{"compound": "MoSiC2", "space_group": "P-4m2, tetragonal", "method": "PBE", "theoretical E_g [eV]": 0.00}
{"compound": "GaAl5P5Sb", "space_group": "Cm, monoclinic", "method": "PBE", "remark": "doubtful", "electron effective mass m* [mₑ]": 0.35}
{"compound": "gamma-TiH", "space_group": "P42/mmc", "system": "+3% biaxial strain in the (001) plane, other dimensions held", "method": "r2SCAN", "density of states within about 0.2 eV of the Fermi energy [states/eV per atom]": 0.518, "average v_F [10⁵ m/s]": 2.687}
{"compound": "hexagonal BN", "system": "relaxed from P63/mmc", "experiment": "Young's modulus 84.83 GPa (α, ceramic, 298 K, hot-pressed, parallel to pressing direction), Poisson's ratio 0.2 (hexagonal (h-BN)); BN (cubic, F-43m): shear modulus 409 GPa", "method": "rev-vdW-DF2", "G_Hill [GPa]": 92.93, "VRH-averaged elastic modulus E [GPa]": 227.8, "energy relative to the P-6m2 phase [meV/atom]": 2.37, "Hill-averaged Poisson ratio": 0.226}
{"compound": "CoAgC2", "space_group": "Amm2, orthorhombic", "system": "fixed CoAgB2 cell", "method": "PBE", "average nearest-neighbour interatomic distance [Å]": 1.836, "mean C-site bond distance (CN = 2) [Å]": 1.623}
{"compound": "MgCoTi2O6", "space_group": "R3", "system": "+3.6% uniaxial strain along [1-100], other dimensions held", "method": "PBE", "maximum spin magnetic moment on a single atom [μB]": 2.499, "applied uniaxial stress (σ > 0 for tension) [GPa]": 10.03}
{"compound": "fcc Au", "experiment": "plasma energy 9.06 eV (Drude fit to measured dielectric function)", "method": "PBEsol", "density of states within about 0.2 eV of the Fermi energy [states/eV per atom]": 0.284, "average v_F [10⁵ m/s]": 13.36, "polarization-averaged intraband plasma energy [eV]": 8.939, "orientationally averaged ρλ figure of merit [10⁻¹⁶ Ω m²]": 8.354}
{"compound": "Pb2TiSnO6", "space_group": "Pmm2, orthorhombic", "system": "+1.5% isotropic strain within the (100) plane", "method": "PBE", "distance from Sn to its farthest first-shell neighbor [Å]": 2.315, "lattice strain Δd/d_0 of the (100) planes [%]": -1.146}
{"compound": "Pb2NbSnO6", "space_group": "P4mm, tetragonal", "method": "LDA (VWN)", "density of states within about 0.2 eV of the Fermi energy [states/eV per atom]": 0.136}
{"compound": "GaAlAs2", "space_group": "P3m1, trigonal", "method": "PBEsol", "theoretical E_g^dir [eV]": 0.803}
{"compound": "Ta2In3", "space_group": "P4/m, tetragonal", "method": "PBEsol", "B_0 [GPa]": 127}
{"compound": "SnGe2Se3", "space_group": "Cm, monoclinic", "method": "GW (G0W0 from PBE)", "remark": "doubtful: the step to a band edge, which was taken from another method's bands, may not hold here", "theoretical E_g [eV]": 0.16}
{"compound": "Na2LiSbO4", "space_group": "P-6m2, hexagonal", "system": "-0.5% isotropic strain within the (0001) plane", "method": "MACE-MPA-0 (machine-learned potential)", "lowest optical-branch frequency at the BZ center (negative for an imaginary mode) [cm⁻¹]": 96.33}
{"compound": "Na3Cl2I", "space_group": "P-6m2, hexagonal", "method": "LDA", "V/N [Å3/atom]": 24.2}
{"compound": "InGaPSb", "space_group": "R3m, rhombohedral", "method": "PET-OMat-S (machine-learned potential)", "formation energy per atom [eV atom⁻¹]": -0.08}
{"compound": "δ-WN", "experiment": "bulk modulus 383 GPa", "method": "r2SCAN", "B_0 [GPa]": 401}
{"compound": "MgZnO2", "space_group": "R-3m, rhombohedral", "system": "under uniaxial strain of -2.25% in the [0001] direction, other dimensions fixed", "method": "PBE+U+D3(BJ)-ATM", "lowest optical-branch frequency at the BZ center (negative for an imaginary mode) [cm⁻¹]": 179.9, "direction-averaged optical dielectric constant": 3.979}
{"compound": "ScTaNi2Ga2", "space_group": "Pmc2_1, orthorhombic", "method": "MACE-MPA-0 (machine-learned potential)", "V/N [Å3/atom]": 15.0}
{"compound": "PbSi3CGe3", "space_group": "Pmm2, orthorhombic", "system": "+2% biaxial strain parallel to (100), zero out-of-plane strain", "method": "revTPSS", "density of states within about 0.2 eV of the Fermi energy [states/eV per atom]": 0.200}
{"compound": "IrAl3", "space_group": "P-6m2, hexagonal", "method": "r2SCAN+rVV10", "B_0 [GPa]": 133}
{"compound": "SnGeSi4As8", "space_group": "Pm, monoclinic", "method": "PET-OMAD-S (machine-learned potential)", "V/N [Å3/atom]": 24.3}
{"compound": "Li2TaNbO6", "space_group": "C2/m", "system": "+2.4% uniaxial strain along [100]", "method": "PBEsol", "V/N [Å3/atom]": 12.1}
{"compound": "LaTiFe4Si4", "space_group": "C2/m, monoclinic", "method": "BLYP", "remark": "doubtful", "net magnetization [Bohr magnetons per atom]": 0.00}
{"compound": "FePO3", "space_group": "R3m, rhombohedral", "method": "PBEsol", "theoretical E_g [eV]": 0.85}